Simulation summary

monoclinic InGaAlN3 (space group P21)
functional: HSE06@PBE
theoretical Eg: 2.9 eV

orthorhombic IrNiSi2 (space group Pmn21), (100) face, t_film = 3.5 Å
functional: PBE
electronic DOS in a window of about ±0.2 eV centered on the Fermi energy: 0.721 states/eV per atom

cubic MnZn3S4 (space group Pm-3m)
functional: PET-OMat-S (machine-learned potential)
incompressibility: 82 GPa

rhombohedral Rb2PtCl3Br3 (space group R3m)
functional: PBE
incompressibility: 10 GPa

hexagonal ordered Hf0.5Zr0.5N (space group P-6m2)
functional: PET-MAD-S 1.6 (machine-learned potential)
volume per atom: 12 Å3/atom

Mo2Co (space group I4/mcm), (101) surface, 5.5 Å film
functional: PBEsol
theoretical Eg: 0.0 eV

orthorhombic SnO (space group Pmn21), nanosheet, 2 monolayers
functional: PBE+D3(BJ)
theoretical Eg: 2.0 eV
experiment: SnO (P4/nmm): optical gap = 4.2 eV (nanostructure, 1 layer, electron energy-loss onset)

bcc W, neutral H interstitial defect, 32-atom supercell
functional: PBE
maximum host-atom displacement: 0.066 Å

monoclinic ordered PdSe1.5S0.5 (space group P21), Te substituting for S, site fraction 1/4
functional: LDA
remark: doubtful
electronic DOS in a window of about ±0.4 eV centered on the Fermi energy: 0.329 states/eV per atom

Au2BrCl (space group I41md)
functional: PBEsol
ρ: 8.072 g/cc
mean nearest-neighbour distance: 2.322 Å
a: 6.944 Å
c lattice constant: 8.692 Å
mean interatomic distance between chlorine and its 2 nearest neighbouring atoms: 2.295 Å
mean interatomic distance between bromine and its 2 nearest neighbouring atoms: 2.402 Å

MgInAlO4 (space group R3m)
functional: SevenNet-l3i5 (machine-learned potential)
formation energy per atom: -2.4 eV per atom

trigonal ordered Cd0.5Hg0.5Se (space group P3m1), (11-20) face, t_film = 8.7 Å
functional: PBEsol
E_surf: 0.2 J m-2